* zinc monoxide in R3m: r2SCAN meta-GGA mean atomic volume 11.9 Å^3/atom [experiment: ZnO (P63mc): volume 11.90 Å³/atom (293 K, diffraction)]